DFT results

[LDA] BaO6PbTi2 [P4mm, No. 99]: formation energy per atom = -3.13 eV/atom
[optB88-vdW] Ba2GaNbO6 [Fm-3m, No. 225], +3% biaxial (111) strain at constant perpendicular cell length: total energy per atom referenced to zero strain = 26.65 meV/atom, mean in-plane stress σ∥ (positive = tensile) = 9.741 GPa
[GGA-PBEsol] MgMn2O3 [Immm, No. 71] (remark: not the ground state): net spin moment = 1.56 Bohr magnetons per atom
[GGA-PBEsol] ZnSc2Hf [P4/mmm], on the lattice of MgSc2Hf (remark: doubtful: two programs disagree under PBEsol): c-axis resistivity scaling figure of merit (ρ0λ) = 31.45 10⁻¹⁶ Ω m²
[r²SCAN] BaRh2Zn [C2/m, No. 12]: mean density of states in a window of roughly ±0.4 eV centred on EF = 0.685 states/eV per atom
[LDA] Si7C [Amm2], -3% biaxial strain in the (010) plane: mean density of states in a window of roughly ±0.2 eV centred on EF = 0.152 states/eV per atom
[HSE] SrLaAg2Ga2 [P-3m1] (remark: without LO-TO splitting): highest Γ-point phonon frequency = 153 1/cm
[r²SCAN] ZrCoBi [F-43m], -2% uniaxial strain along [110]: average volume per atom = 19.6 Å³ per atom
[OFR2] SrRuPb2O6 [R-3]: mean density of states in a window of roughly ±0.2 eV centred on EF = 0.291 states/eV per atom, spin polarization around the Fermi energy = 50.17 %, maximum atom-resolved spin moment = 1.307 μB
[PET-OMat-S (machine-learned potential)] AuLiO2Te2Y2 [P-4m2, No. 115], uniaxial [100] strain of +2.4%: average volume per atom = 20.4 Å³ per atom
[PET-OMAD-S (machine-learned potential)] IrPtTi [P63/mmc, No. 194]: formation energy per atom = -0.79 eV/atom
[r²SCAN] La4O12Ti3 [R-3, No. 148], (0001) biaxial strain, ε = +1.5%: unit-cell parameter a = 5.646 Å, lattice parameter c = 25.92 Å, theoretical density = 6.206 g/cm³, avg. NN distance rNN = 2.032 Å, shortest La–neighbor distance in the first coordination shell = 2.443 Å, maximum distance from La to its first-shell neighbors = 2.813 Å [expt.: unstrained La4O12Ti3 (R-3): a = 5.561, c = 26.24 Å (diffraction)]